As2 Ba1 Cu1 [Cmcm], -1.5% (001) biaxial strain
functional: PET-MAD-S 1.6 (machine-learned potential)
energy relative to the unstrained cell: 3.793 meV/atom
mean in-plane stress, positive in tension: -1.839 GPa

Ba2 Cl1 O3 Sc1 [P4/nmm]
functional: DFT (PBEsol)
static dielectric constant: 18.0

K1 Mg1 Na1 S4 Si1 [I222]
functional: r2SCAN meta-GGA
volume: 22.0 Å³/atom

O4 Si1 Zn2 [I-42d]
functional: r2SCAN meta-GGA
volume: 11.3 Å³/atom
measured: O4 Si1 Zn2 (R-3): volume 12.46 Å³/atom (diffraction)

In2 La1 O6 Sc1 [R-3], [11-20] axis strained uniaxially by +1.6%
functional: WC
theoretical smallest direct gap: 2.881 eV

Ag3 P1 S4 [I-42m]
functional: TM
formation energy: -0.12 eV/atom

PoCl [C2/m], +1.5% biaxial strain in the (001) plane
functional: HISS
theoretical band gap: 1.23 eV

C1 N2 Ta5 Zr1 [P3m1]
functional: PET-OMat-S (machine-learned potential)
shear modulus (Hill average): 101.3 GPa
Young's modulus (Hill average): 264.5 GPa
elastic constant C11: 378.6 GPa
elastic constant C12: 126.6 GPa
elastic constant C13: 157.7 GPa
elastic constant C33: 409.9 GPa

Al1 Ca1 Zn1 [F-43m]
functional: PET-MAD-S 1.6 (machine-learned potential)
lowest optical phonon at the zone centre (negative if imaginary): 108.8 cm⁻¹

Cd1 Mg2 O3 [P-3m1]
functional: WC
theoretical band gap: 2.06 eV

Mg5 S1 Se1 Te3 [R3m], +1.6% strain along the [0001] axis, no transverse cell relaxation
functional: r2SCAN meta-GGA
lowest optical phonon at the zone centre (negative if imaginary): 30.05 cm⁻¹
mean electronic relative permittivity: 4.662
long-wavelength refractive index (mean over directions): 2.159
birefringence (extraordinary less ordinary index): -0.005

Al1 B4 N5 [Imm2], +2% (001) biaxial strain
functional: PET-OMat-S+D3(BJ) (machine-learned potential)
energy relative to the unstrained cell: 10.18 meV/atom
mean in-plane stress, positive in tension: 11.94 GPa

Sc2SbTe [R-3m]
functional: r2SCAN meta-GGA
lattice constant a: 4.160 Å
lattice constant c: 20.46 Å
density: 5.512 g/cm³
mean distance to the nearest neighbour: 2.920 Å
shortest distance from Sc to another atom: 2.894 Å

O4 Sn1 Zr1 [P2₁/c]
functional: DFT (PBEsol)
volume: 12.5 Å³/atom

tetragonal PbTiO₃ [P4mm]
functional: mBEEF
remark: doubtful: it relaxed to a cell whose proportions differ from the given one's by over 8%
volume: 14.0 Å³/atom
measured: volume 12.67 Å³/atom (158 K, diffraction)

Zn2Ga3AlO8 [R-3m], -3% biaxial strain in the (0001) plane
functional: MGGAC
theoretical band gap: 3.96 eV